BaCaAu2Bi2 (P-3m1) was studied in HSE06, where its c<sub>44</sub> equals 20.59 GPa, its Poisson's ratio from the Hill-averaged bulk and shear moduli equals 0.264, its polycrystalline P-wave velocity equals 2.898 km s⁻¹, its aggregate shear-wave velocity V<sub>S</sub> equals 1.641 km s⁻¹ and its θ<sub>D</sub> from elastic constants equals 175.3 K. WFe<sub>3</sub> (Pm-3m, cubic) was studied in r²SCAN, where its lowest zone-center optical phonon frequency (negative if imaginary) equals 163.2 1/cm. Within N12-SX, CsPN<sub>2</sub> (Fd-3m, cubic) is found to have a m<sub>e</sub>* of 0.36 m_0. A15 Nb was studied in MACE-MPA-0 (machine-learned potential), where its average volume per atom equals 18.8 A^3/atom. In experiments on Nb (Im-3m), the volume is 18.56 Å³/atom (diffraction). MnInAl (Pmmm) was studied in HSE06, where its average volume per atom equals 21.0 A^3/atom. Sn5GeC4 (Imm2) was studied in LDA, where its formation enthalpy equals 0.84 eV per atom. Cd<sub>2</sub>HgZnSe<sub>4</sub> (P3m1, trigonal) (on the lattice of Cd2HgZnS4) was studied in r²SCAN, where its mean nearest-neighbor separation equals 2.470 Å and its average nearest-neighbor distance at the 4-coordinate Se site equals 2.503 Å. Within LDA (VWN), InBi (P4/nmm, tetragonal) is found to have a density of electronic states g(E) within roughly 0.2 eV on either side of the Fermi level of 0.276 states/eV per atom. Within GW (G0W0 from HSE06), C (Fd-3m, cubic) (+1.12% shear strain between [001] and [110]) is found to have a theoretical minimum direct energy gap of 7.635 eV. Experiment gives unstrained C (diamond, Fd-3m) a smallest direct gap of 7.4 eV (298 K). B2 CoFe (Pm-3m, cubic) was studied in PBEsol+DMFT, where its largest long-lived d-shell local moment in the paramagnetic state equals 2.419 Bohr magnetons and its largest instantaneous d-shell magnetic moment equals 2.682 Bohr magnetons. InSb (+4.5% biaxial strain in the (111) plane) was studied in PET-OMat-S (machine-learned potential), where its strain energy equals 32.03 meV per atom and its ⟨σ<sub>∥</sub>⟩ (tension positive) equals 2.986 GPa. Within WC, FeO<sub>2</sub> (P4<sub>2</sub>nm, tetragonal) (+1.6% uniaxial strain along [100]) is found to have a maximum site-projected spin moment of 1.422 Bohr magnetons. YZn<sub>2</sub>Si<sub>2</sub> (C2/m, monoclinic) (on the lattice of YAl2Si2) was studied in r²SCAN, where its density of electronic states g(E) within roughly 0.2 eV on either side of the Fermi level equals 0.303 states/eV per atom, its direction-averaged ω<sub>p</sub> equals 5.845 eV and its direction-averaged ρλ equals 12.97 10⁻¹⁶ Ω m². Within DD-RSH-CAM, Mg<sub>2</sub>SSe (R-3m, rhombohedral) is found to have a theoretical band gap E<sub>g</sub> of 3.21 eV. Within vdW-DF, pyrite IrO<sub>2</sub> is found to have an average volume per atom of 10.2 A^3/atom. Experimentally, IrO2 (P42/mnm) has a volume of 10.68 Å³/atom (diffraction). Within HISS, ZrCoZn (Cmcm) (+0.8% uniaxial strain along [001]) is found to have a density of electronic states g(E) within roughly 0.2 eV on either side of the Fermi level of 0.389 states/eV per atom, a strain energy of 0.541 meV per atom and a uniaxial stress (tension positive) of 1.407 GPa. Within vdW-DF-C09, LaRhAu2 (I4/mmm) is found to have an average volume per atom of 19.1 A^3/atom. Within r²SCAN, GaAl<sub>4</sub>Sb<sub>5</sub> (Cm, monoclinic) is found to have a lowest zone-center optical phonon frequency (negative if imaginary) of 58.17 1/cm, a mean high-frequency relative permittivity of 11.02 and a directionally averaged long-wavelength refractive index of 3.320. Within r²SCAN, Ta<sub>8</sub>AlGaGe<sub>2</sub> (P422, tetragonal) (+2.4% biaxial strain in the (001) plane, other dimensions held) is found to have a lowest zone-center optical phonon frequency (negative if imaginary) of 86.47 1/cm. Within MACE-MPA-0+D3(BJ) (machine-learned potential), Cs2P2SO5 (Imm2) is found to have a formation enthalpy of -2.07 eV per atom. Within HSE06, NaAgSe (P63/mmc) is found to have a formation enthalpy of -0.70 eV per atom. Within PBEsol, TiAgAl<sub>2</sub> (P4/mmm, tetragonal) is found to have a θ<sub>D</sub> from elastic constants of 401.2 K. PdAu<sub>3</sub> (Fmmm, orthorhombic) was studied in PBEsol, where its theoretical band gap E<sub>g</sub> equals 0.00 eV. Gd<sub>3</sub>CsNa<sub>2</sub>S<sub>6</sub> (C2/m, monoclinic) was studied in PBEsol, where its D<sub>calc</sub> equals 4.575 g/cm^3, its mean nearest-neighbor separation equals 2.814 Å, its a-axis length equals 7.004 Å, its cell parameter along the b axis equals 12.12 Å, its unit-cell edge length c equals 7.574 Å and its β (conventional cell) equals 107.9 degrees.